DFT results

Formula  Space group  Case  expt.  Theory  Result
WScF6  Fm-3m  -  -  r²SCAN  G-modulus 31 GPa; Young's modulus (Y) 83 GPa
Au3AgY2Lu2  I-4m2  -  -  r²SCAN  G-modulus 31 GPa; Young's modulus (Y) 84 GPa
PtPdB  Fdd2  -  -  r²SCAN  G-modulus 51.9 GPa; Young's modulus (Y) 145 GPa
Be4BaO5  Pmn2_1  -  -  r²SCAN  G-modulus 58 GPa; Young's modulus (Y) 148 GPa
FeVO4  Cmcm  -  -  r2SCAN+U  G-modulus 57 GPa; Young's modulus (Y) 143 GPa
Lu2RaO4  Fd-3m  -  -  r2SCAN+rVV10  G-modulus 31 GPa; Young's modulus (Y) 85.5 GPa
Ni3Sm2Ge  R-3m  -  -  GGA-PBE  G-modulus 39.8 GPa; Young's modulus (Y) 106 GPa
RuNiP  F-43m  -  -  r²SCAN  G-modulus 100 GPa; Young's modulus (Y) 265 GPa
RbScF4  Cmc21  -  -  r2SCAN+rVV10  G-modulus 19 GPa; Young's modulus (Y) 49 GPa
NiMgSiO4  Imma  -  -  r2SCAN+U  G-modulus 120 GPa; Young's modulus (Y) 301 GPa
Hf3Pd2  I4/mmm  no spin  -  r²SCAN  G-modulus 41 GPa; Young's modulus (Y) 111 GPa
CuZrSiP  P4/nmm  -  -  GGA-PBE  G-modulus 91 GPa; Young's modulus (Y) 225 GPa
MoO3  P-1  -  -  r2SCAN+rVV10  G-modulus 38 GPa; Young's modulus (Y) 94 GPa
Ru6Mo2H3  P-3m1  -  -  GGA-PBE  G-modulus 184 GPa; Young's modulus (Y) 457 GPa
Tc3Ni  P63/mmc  -  -  r²SCAN  G-modulus 162 GPa; Young's modulus (Y) 414 GPa
Ni2SiO4  Pnma  -  shear modulus = 79.5 GPa (Brillouin spectroscopy)  r2SCAN+U  G-modulus 81 GPa; Young's modulus (Y) 207 GPa
FeO2H  Pnnm  -  -  GGA-PBE  G-modulus 86 GPa; Young's modulus (Y) 219 GPa
SnHg3ZrTe  P4/nmm  -  -  r²SCAN  G-modulus 11 GPa; Young's modulus (Y) 29 GPa
K4Nb3O10H2  Amm2  -  -  r²SCAN  G-modulus 71 GPa; Young's modulus (Y) 175 GPa
TmMg3  C2/m  -  -  GGA-PBE  G-modulus 14 GPa; Young's modulus (Y) 36 GPa
TiCo2Ni  P4/mmm  -  -  r²SCAN  G-modulus 99 GPa; Young's modulus (Y) 253 GPa
LaMgNi  Pnma  -  -  GGA-PBE  G-modulus 14 GPa; Young's modulus (Y) 38 GPa
U2La2O9  P-3m1  -  -  r²SCAN  G-modulus 52 GPa
BiK2As  P2_12_12_1  -  -  r2SCAN+rVV10  G-modulus 9 GPa; Young's modulus (Y) 22 GPa
Ag2Na3Te2I  R-3m  -  -  r2SCAN+rVV10  G-modulus 13 GPa; Young's modulus (Y) 33 GPa
Na4Rb2O3  R-3m  -  -  r2SCAN+rVV10  G-modulus 9.1 GPa; Young's modulus (Y) 23.3 GPa
Mg5Li2Ge3  P3m1  -  -  r²SCAN  G-modulus 44.7 GPa; Young's modulus (Y) 104 GPa
beta-Rb2C2O4  -  -  -  r2SCAN+rVV10  G-modulus 11 GPa; Young's modulus (Y) 29 GPa
Ni2CoMgB2  P6_2  -  -  r²SCAN  G-modulus 97 GPa; Young's modulus (Y) 252 GPa
NaOH  Pnma  -  -  r²SCAN  G-modulus 15.4 GPa; Young's modulus (Y) 39.6 GPa
OsAsTe  P21/c  no spin  -  r²SCAN  G-modulus 104 GPa; Young's modulus (Y) 251 GPa
UB2O6  C2/c  -  -  r2SCAN+rVV10  G-modulus 36 GPa; Young's modulus (Y) 89 GPa